[BEEF-vdW] triclinic V2MoSe6 [P-1], P-1-ordered (remark: doubtful: it includes the strain energy of another functional's geometry): energy relative to the C2/m order = 21.63 meV/atom
[DFT-PBEsol] Sn2Cd3Te5 [R-3m], on the lattice of Sn2Ge3Te5: density of states within about 0.2 eV of the Fermi level = 0.224 states/eV per atom
[DFT (r2SCAN)] orthorhombic V4CdO10 [Amm2], ε = +1.5% along [001], all other strain components zero: density of states within about 0.4 eV of the Fermi level = 0.208 states/eV per atom, spin polarisation near the Fermi level = 87.98 %, largest spin moment on one atom = 0.700 μB, energy relative to the unstrained cell = 0.609 meV/atom, uniaxial stress, positive in tension = 0.927 GPa
[hybrid DFT (HSE06)] trigonal Y2S3 (yttrium sulfide) [P-3m1]: calculated smallest direct gap = 3.042 eV, shear modulus (Hill average) = 15.87 GPa, Young's modulus (Hill average) = 44.35 GPa, elastic constant C11 = 102.3 GPa, elastic constant C12 = 66.92 GPa, elastic constant C13 = 57.98 GPa [experimental value: Y2S3 (monoclinic, P21/m): band gap = 2.58 eV]
[rVV10] monoclinic C5H5Cl3Hf [P21/m], at p = 1.5 GPa: volume = 13.3 Å³ per atom
[BLYP] hexagonal Nb4InGaC2 [P-6m2] (remark: doubtful: it includes the strain energy of another functional's geometry): energy of formation = -0.46 eV per atom
[DFT-PBEsol] monoclinic Ir2As3N [P21]: calculated band gap = 0.18 eV
[MACE-MPA-0 (machine-learned potential)] hexagonal W4GaGeC2 [P-6m2]: lowest optical phonon at the zone centre (negative if imaginary) = 48.70 cm⁻¹
[r²SCAN+D3(BJ)] hexagonal mercuric oxide, (10-10) biaxial strain, ε = -0.75%: mean electron mass = 2.25 electron masses
[DFT-PBEsol] CsRbCdNiF6 [F-43m], spins ferromagnetic: net moment = 0.20 μB per atom
[DFT (r2SCAN)] monoclinic La5LuAs6 [C2/m]: volume = 28.6 Å³ per atom
[Stillinger-Weber (force field)] CdS [P63mc]: volume = 24.8 Å³ per atom [experimental value: CdS (F-43m): volume = 24.81 Å³/atom (diffraction)]